## Sc2V2O7 (C2/m), Ti substituting for Sc, 1 in 6
DFT (r2SCAN) results
calculated widest band gap in the vicinity of the Fermi level: 2.474 eV
calculated HOMO-LUMO energy gap ΔE_HL: 0.000 eV

## mercury thioindate thiospinel, point defect V_S (q = 0), 28-site supercell
M05-2X results
calculated widest band gap in the vicinity of the Fermi level: 3.826 eV
calculated HOMO-LUMO energy gap ΔE_HL: 3.826 eV
measured: undoped HgIn2S4 (spinel, Fd-3m): band gap = 2.0 eV (300 K, direct, optical)

## Mg₂BaSb₂ (#15)
DFT (r2SCAN) results
calculated widest band gap in the vicinity of the Fermi level: 1.451 eV
calculated HOMO-LUMO energy gap ΔE_HL: 1.451 eV

## CsH₆AsC₂Se₂ (#15), point defect Si_As, 1 in every 4 substituted
evGW0@r2SCAN results
remark: doubtful
calculated widest band gap in the vicinity of the Fermi level: 3.211 eV

## ordered In₀.₆Al₀.₄P (#8), point defect V_In (q = 0) (site 2 of 3), 30-site supercell
r2SCAN+D3(BJ) results
calculated widest band gap in the vicinity of the Fermi level: 1.299 eV
calculated HOMO-LUMO energy gap ΔE_HL: 0.039 eV
measured: In0.6Al0.4P (alloy, P63mc): band gap = 2.23 eV (nanostructure, 300 K, photoluminescence)

## AuLaS₂ (#12), point defect Hf_La, 1 in every 9 substituted
DFT (PBEsol) results
calculated widest band gap in the vicinity of the Fermi level: 1.022 eV
calculated HOMO-LUMO energy gap ΔE_HL: 0.000 eV

## BaGe3Se4 (Pm), P substituting for Se (site 4 of 4), 1 in 16
DFT (PBEsol) results
remark: doubtful: the cells may differ in a second way, such as a distortion that only some of them made, so their differences needn't come from the stated change
calculated widest band gap in the vicinity of the Fermi level: 0.457 eV
calculated HOMO-LUMO energy gap ΔE_HL: 0.000 eV

## Mo₂BiCuO₈ (#1), point defect Bi_Mo (q = 0) (5-fold site), 36-site supercell
hybrid DFT (HSE06) results
remark: doubtful
calculated widest band gap in the vicinity of the Fermi level: 2.238 eV